{"compound": "TiMoH4", "space_group": "#166", "method": "r2SCAN", "formation energy [eV/atom]": -0.25}
{"compound": "Mn5RhPd2", "space_group": "#139", "method": "r2SCAN", "volume [Å³/atom]": 14.7}
{"compound": "YCoGeH2", "space_group": "P-6m2", "method": "r2SCAN+rVV10", "volume [Å³/atom]": 11.6}
{"compound": "GeI3", "space_group": "#148", "method": "rev-vdW-DF2", "magnetic moment [Bohr magnetons per atom]": 0.00}
{"compound": "LiVO2F2", "space_group": "#109", "method": "HSE06", "calculated band gap [eV]": 4.54}
{"compound": "BaBiAlS4", "space_group": "#14", "method": "r2SCAN+rVV10", "volume [Å³/atom]": 25.9}
{"compound": "Cs2FeAuCl6", "space_group": "#139", "method": "a test of r2SCAN+U+rVV10's magnetic order (no splitting calculated)", "mean AM spin splitting at the HSE06 level [eV]": 0.000}
{"compound": "ordered Sr0.5Ca0.5AuGe", "space_group": "#187", "method": "r2SCAN", "volumetric mass density [g/cc]": 8.18, "energy relative to the most stable decomposition products [meV/atom]": -14, "energy of cohesion [eV/atom]": 3.85, "N(E_F) [per eV per atom]": 0.30}
{"compound": "Na3CoCl6", "space_group": "#148", "method": "r2SCAN+U", "calculated smallest valence-to-conduction band separation at the same k-point [eV]": 1.30}
{"compound": "Sc2Rh2Ge", "space_group": "#139", "method": "r2SCAN", "volume [Å³/atom]": 19.1}
{"compound": "MnSO4·H2O", "space_group": "#5", "method": "r2SCAN+U", "volume [Å³/atom]": 12.1, "measured": "MnH2SO5 (C2/c): volume 10.59 Å³/atom (diffraction)"}
{"compound": "TiVAs", "space_group": "#139", "method": "r2SCAN", "volumetric mass density [g/cc]": 6.48, "energy relative to the most stable decomposition products [meV/atom]": 15, "energy of cohesion [eV/atom]": 4.94, "N(E_F) [per eV per atom]": 0.68}